DFT results

At the PBEsol level, Fe2 Mn1 Pd2 Pt1 in P4mm, tetragonal (same cell size and shape as MnFe2PtNi2) shows a calculated energy gap of 0.00 eV.
According to r2SCAN, Al3 Cu2 Pt1 in P4/mmm, tetragonal has a calculated energy gap of 0.00 eV.
At the PBE0 level, Na2CdSiSe4 in I-42m shows a calculated energy gap of 2.76 eV.
At the MS1 level, C1 N1 Nb2 Zr2 in P3m1, trigonal (same cell size and shape as Ta2Nb2CN) shows a calculated energy gap of 0.00 eV.
At the HSE12s level, In2 Ni1 Pd1 in Pmm2, orthorhombic shows a calculated energy gap of 0.00 eV.
According to HLE17, ScNbO4 in I41/amd has a calculated energy gap of 3.64 eV. In the lab, ScNbO4 (monoclinic wolframite-type, P2/c) shows a band gap of 4.8 eV (powder, UV-vis diffuse reflectance).
At the DD-r²SCANH level, Al2 Ba1 O6 Sn1 in R-3, rhombohedral shows a calculated energy gap of 6.89 eV.
At the optB86b-vdW level, Cu1 Hg2 In1 S4 in Pmn21, orthorhombic shows a calculated energy gap of 0.00 eV.
At the HSE06+D3 level, C4H5N3O2 in P1, triclinic (uniaxial strain ∥ [010]: +1%) shows a calculated energy gap of 3.37 eV.
According to HSE06, Cs1 F6 In2 K1 in R3, rhombohedral ((10-10) plane strained biaxially by +0.8%) has a calculated energy gap of 4.11 eV.
At the r²SCAN-L level, C8H6N2O2S4 in P-1 (at 1.5 GPa) shows a calculated energy gap of 1.14 eV.
At the HSE06 level, Ca2 Ni3 Pt1 in R-3m, rhombohedral shows a calculated energy gap of 0.00 eV.
At the LAK level, Pb4 S1 Se1 Te2 in P4/mmm, tetragonal shows a calculated energy gap of 0.59 eV.
According to HSE06, Ag1 Cu4 Dy1 in F-43m, cubic ((111) plane strained biaxially by +1%) has a calculated energy gap of 0.00 eV.
According to PBEsol+D3(BJ), Ag1 Au1 Cl4 in C2/m, monoclinic has a calculated energy gap of 0.54 eV.
At the HSE06 level, As1 Cu3 S4 in Fmm2, orthorhombic shows a calculated energy gap of 0.80 eV. When As1 Cu3 S4 (Pmn21) is measured, the band gap is 1.24 eV.
At the WC level, Mg2 O4 Ti1 in I4/mmm, tetragonal shows a calculated energy gap of 1.61 eV.
According to LDA, Ga1 In1 Nb2 Pd4 in Pmmm, orthorhombic (+4.5% shear, axes [001] and [100]) has a calculated energy gap of 0.00 eV.
According to HSE06, Ga3 Ni1 Y4 in Imm2, orthorhombic has a calculated energy gap of 0.00 eV.
According to PBEsol, Al1 Ru1 Se6 Sr2 in Fm-3m, cubic has a calculated energy gap of 0.00 eV.
At the r2SCAN level, Heusler NbCo2Al in Fm-3m, cubic shows a calculated energy gap of 0.00 eV.
At the GW (G₀W₀@PBEsol) level, Be2 Hg2 Mg1 Se5 in I-4m2, tetragonal shows a calculated energy gap of 1.58 eV.
According to HSE06, Mn3 Se6 V1 in R-3, rhombohedral ((0001) plane strained biaxially by +1.6%) has a calculated energy gap of 0.00 eV.
According to optB88-vdW, Ir1 P1 Si1 in Pmn21, orthorhombic ((010) plane strained biaxially by -0.75%) has a calculated energy gap of 0.00 eV.